Computed values

- TaMoS$_{2}$Se$_{2}$ in P3m1, neutral Se-on-Mo antisite defect (SeMo), supercell of 24 atoms: PBE+D3(BJ) average nearest-neighbor outward relaxation at the defect site 0.109 Å, maximum displacement of a host atom from its unrelaxed position 0.198 Å
- InGaAlN$_{3}$ (indium gallium aluminum nitride) in P2$_{1}$, (001) surface, film thickness 9.8 Å: DFT-PBEsol IP 6.13 eV
- HfZrSi$_{2}$O$_{8}$ in I$\bar{4}$m2: DFT (LDA) volume 10.6 Å³ per atom
- In$_{6}$Se$_{5}$S in P1, neutral Li in an interstitial position (Li$_{i}$), supercell of 36 atoms: PBE+D3(BJ) theoretical largest energy gap near the Fermi level 0.350 eV, theoretical gap between the highest occupied and lowest unoccupied levels 0.000 eV
- theta-Al$_{2}$Cu in I4/mcm, neutral Al vacancy (VAl), 24-atom cell, Al-rich growth conditions: PET-OMat-S (machine-learned potential) formation energy 0.96 eV
- YBi$_{2}$O$_{4}$Cl in P4/mmm, Sn atom occupying a Bi lattice site (SnBi), 1 out of 8: DFT-PBE (remark: doubtful) maximum local spin moment 0.323 μ_B
- Ta$_{2}$NbN$_{3}$ (tantalum niobium nitride) in P$\bar{6}$2c: DFT-PBE bulk modulus B$_{0}$ 299 GPa
- LaYO3 in P-3m1, (11-20) surface, 5.7 Å film: DFT-PBEsol E$_{vac}$ − E$_{CBM}$ 1.47 eV
- MoSe2, sheet: HSE06@PBE E$_{vac}$ − E$_{CBM}$ 3.48 eV
- Fe-Pd compound FePd in R$\bar{3}$m: DFT-PBEsol D(E) averaged from about 0.4 eV below to about 0.4 eV above E$_{F}$ 0.936 states/eV per atom, spin polarisation near the Fermi level -61.16 %, maximum local spin moment 2.843 μ_B [expt.: FePd (CuAuI type, P4/mmm): ordered moment 2.85 μB (for Fe)]
- Si$_{3}$GeSn$_{2}$ in P3m1, neutral Sn-on-Ge antisite defect (SnGe), supercell of 24 atoms: DFT-PBEsol D(E) averaged from about 0.4 eV below to about 0.4 eV above E$_{F}$ 0.112 states/eV per atom
- Fe-Co-Mn compound Fe$_{2}$CoMn$_{2}$ in I4mm, neutral Mn vacancy (VMn) (next to 4 Co and 4 Fe), supercell of 25 atoms: DFT-PBEsol D(E) averaged from about 0.4 eV below to about 0.4 eV above E$_{F}$ 1.231 states/eV per atom, spin polarisation near the Fermi level 37.09 %, net magnetic moment of the simulation cell (spin only) 41.91 μ_B, maximum local spin moment 2.396 μ_B
- ZrTi$_{3}$S$_{4}$O$_{4}$ in Cm: SevenNet-0+D3(BJ) (machine-learned potential) volume 18.6 Å³ per atom
- (110) zinc-blende GaSb surface in F$\bar{4}$3m, film thickness 11.0 Å: r2SCAN+D4 IP 4.68 eV [expt.: ionisation energy 4.91 eV ((110) face)]
- MnFeNi in I4mm, (110) surface, 6.9 Å film: r2SCAN+rVV10 (remark: not the ground state) D(E) averaged from about 0.2 eV below to about 0.2 eV above E$_{F}$ 0.666 states/eV per atom, spin polarisation near the Fermi level -41.97 %, maximum local spin moment 3.903 μ_B
- Ir5CoAl6 in Cmmm, (010) surface, 6.4 Å film: DFT (LDA) (remark: doubtful) work function 5.12 eV
- (001) MnP-type NiSi surface in Pnma, film thickness 14.1 Å: RPBE (remark: doubtful: it includes the strain energy of another functional's geometry) surface energy γ 1.75 J/m^2
- Nb$_{3}$Te$_{4}$ (niobium telluride) in P6$_{3}$/m, (0001) surface, film thickness 5.5 Å: DFT (r2SCAN) D(E) averaged from about 0.2 eV below to about 0.2 eV above E$_{F}$ 0.462 states/eV per atom
- Ni in R$\bar{3}$m, at a (111) biaxial strain of +1.6%: DFT-PBE D(E) averaged from about 0.4 eV below to about 0.4 eV above E$_{F}$ 1.548 states/eV per atom, spin polarisation near the Fermi level -72.27 %, maximum local spin moment 0.711 μ_B [expt.: unstrained Ni (Fm-3m): ordered moment 0.62 μB (for Ni, neutron scattering)]
- SiGe5N8 in Pm, neutral Ge vacancy (site 2 of 5), 28-atom cell: DFT (LDA) net magnetic moment of the simulation cell (spin only) 4 μ_B, maximum local spin moment 0.371 μ_B
- ordered CsCl$_{0.5}$Br$_{0.5}$ in P4/mmm, neutral Br vacancy (VBr), 32 atoms per supercell, pure elements as reference: DFT (LDA) (remark: doubtful: it includes the strain energy of another functional's geometry) formation energy 5.04 eV
- Sb4SSeTe4 in Pm: PBE+D3(BJ) volume 29.1 Å³ per atom
- Sc2GaAlO6 in Cm, Cl substituting for O (next to 1 Al, 1 Ga and 2 Sc), 1 in 24: DFT (r2SCAN) a 12.05 Å, b lattice parameter 3.062 Å, lattice parameter c 6.477 Å, average distance from the dopant site to its 4 nearest neighbors 2.514 Å, ΔV$_{atom}$/V$_{atom}$ 3.509 %
- ThCu2H2 in P6/mmm: DFT (r2SCAN) a 4.238 Å, lattice parameter c 3.945 Å